First-principles data

tetragonal cesium lithium gallium sulfide CsLiGa₂S₄ [I4̄] by PET-OMAD-S (machine-learned potential) (remark: doubtful: the cell is unstable against strain in DFT) -> C11 54.42 GPa, C12 25.14 GPa, C13 25.44 GPa, C33 34.68 GPa, C44 -51.45 GPa
trigonal cesium iridium sulfide CsIrS₂ [P3̄m1] by RS-DDH -> calculated band gap 2.13 eV
Ag2Al2STeSe2 [C2], -1% biaxial strain in the (001) plane by PBEsol -> volume per atom 24.2 Å3/atom
cubic Laves phase Rh₂La by HSE06 -> volume per atom 18.4 Å3/atom; vs experimental value: volume 18.49 Å³/atom (diffraction)
tetragonal rubidium copper fluoride Rb₂CuF₅ [P4/mmm] by r2SCAN (remark: not the ground state; without LO-TO splitting) -> highest Γ-point phonon frequency 503 cm^-1
WZ indium arsenide, ε = +2% along [112̄0], all other strain components zero by PBEsol -> elastic strain energy 2.681 meV atom⁻¹, uniaxial tensile stress (negative in compression) 1.789 GPa
triclinic SnPt₄Si₃S₄ [P1] by PBEsol -> low-frequency dielectric constant 21.3
rhombohedral GaIn₄P₃Sb₂ [R3m], -0.8% biaxial strain parallel to (112̄0) by r2SCANh+SOC -> elastic strain energy 1.592 meV atom⁻¹, ⟨σ∥⟩ (tension positive) -1.107 GPa
In2Al2NP3 [P3m1] by PBEsol -> ΔEf -0.25 eV atom⁻¹
tetragonal Pb₄Sb₂O [I4/mmm] by PBEsol -> C44 10.20 GPa, Poisson's ratio (Voigt–Reuss–Hill average) 0.336, aggregate compressional wave velocity VP 2.973 km s⁻¹, transverse wave speed cT in a polycrystalline solid 1.476 km s⁻¹, Debye temperature (elastic) 163.2 K
rhombohedral Ni₃In₂Sn intermetallic [R32] by r2SCAN (remark: doubtful) -> E_mix (ref. NiSn and NiIn, both P63/mmc) -5.981 meV atom⁻¹
trigonal hafnium zirconium tin telluride HfZrSnTe₆ [P3m1] by rVV10 -> volume per atom 32.3 Å3/atom
monoclinic niobium tantalum titanium silicide Nb₄TaTi₃Si₄ [C2/m] by PBEsol -> transverse wave speed cT in a polycrystalline solid 3.426 km s⁻¹, Debye temperature (elastic) 455.6 K
cubic Al₂Sc₆CN [Fm3̄m], -1.2% [111] uniaxial strain by r2SCAN -> volume per atom 17.5 Å3/atom
orthorhombic tantalum selenide Ta₂Se₅ [Cmmm] by optB86b-vdW -> ΔEf -0.33 eV atom⁻¹
trigonal gold aluminum phosphide AuAl₃P₄ [P3m1] by PBEsol -> calculated band gap 0.00 eV
Ta2NbN3 [Ima2] by PBEsol -> electrical resistivity at 300 K 11.5 μΩ cm
MgHgZnS3 [Cm] by PET-OMAD-S (machine-learned potential) -> bulk modulus B0 63 GPa
rhombohedral yttrium indium sulfide YInS₃ [R3c] by PBEsol -> volume per atom 23.4 Å3/atom
trigonal rubidium lithium iridium iodide Rb₂LiIrI₆ [P3̄m1] by r2SCAN -> ΔEf -1.17 eV atom⁻¹
orthorhombic rubidium copper hafnium sulfide Rb₂Cu₂HfS₄ [C222], +3% [001] uniaxial strain by HSEsol (remark: doubtful: the k-points may have missed a band edge, or a crossing of bands) -> calculated band gap 3.20 eV
orthorhombic Mg₄Sc₄ZnCu intermetallic [Cmmm] by SCAN+rVV10 -> volume per atom 20.8 Å3/atom
orthorhombic ordered Zn₀.₂₅Hg₀.₇₅Se [Amm2] by HSE06 -> calculated band gap 0.41 eV
Ca4Sn6AlZn [P1] by PBEsol -> calculated density 5.206 g/cm³, mean nearest-neighbor separation 2.924 Å, a-axis length 6.255 Å, unit-cell parameter b 6.330 Å, c-axis lattice parameter 8.642 Å, average distance between Al and its 4 nearest neighbours 2.804 Å